DFT results

As measured, H2 (solid, P63/mmc) has a band gap of 15.0 eV (solid molecular hydrogen).
Task: estimate the HSE06+D3 result for H (space group I4/mmm).
Answer: calculated smallest direct gap 11.17 eV

Task: estimate the LDA result for ordered MoSSe0.5Te0.5 (space group #8) (biaxial ε∥ = -2%, (100) plane).
Answer: calculated smallest direct gap 1.192 eV

Task: estimate the r2SCANh result for AlB4N3P2 (space group #160) (biaxial ε∥ = -1%, (0001) plane).
Answer: calculated smallest direct gap 2.123 eV

Task: estimate the HSE06 result for AlPTe3Se (space group #1).
Answer: calculated smallest direct gap 1.324 eV

Q: What does PBEsol give for ordered Ga0.75Al0.25Sb (space group #215) (at a pressure of 4 GPa)?
A: The calculated smallest direct gap is 0.650 eV.

In the lab, unstrained Y2O3 (Ia-3) shows an optical gap of 5.61 eV (polycrystal, Tauc analysis of the UV absorption edge).
Task: estimate the SOGGA result for B-type Y2O3 (under +1.12% shear between [100] and [010]).
Answer: calculated smallest direct gap 4.150 eV

Task: estimate the PBEsol result for ordered In0.8Al0.2N (space group #160) (remark: doubtful: the gap is so narrow that the bands may be crossed or inverted).
Answer: calculated smallest direct gap 0.078 eV

Task: estimate the LDA result for KHCl2 (space group #140) (lattice fixed to that of KHBr2).
Answer: calculated smallest direct gap 5.077 eV

Task: estimate the BEEF-vdW result for Sn2PbSe2Te (space group #156) (remark: doubtful: the cell may not be fully relaxed).
Answer: calculated smallest direct gap 0.230 eV

Q: What does HSE06 give for ordered In0.6Al0.4P0.6As0.4 (space group #44) (biaxial ε∥ = +2%, (001) plane)?
A: The calculated smallest direct gap is 1.549 eV, the energy relative to the unstrained cell is 6.170 meV/atom and the mean in-plane stress, positive in tension is 1.982 GPa.

Q: What does PBEsol give for ordered In0.5Ga0.25Al0.25P (space group #156) (at a pressure of 4 GPa)?
A: The calculated smallest direct gap is 0.809 eV.

Q: What does r²SCAN give for Ga3In3P5As (space group #156)?
A: The calculated smallest direct gap is 0.640 eV.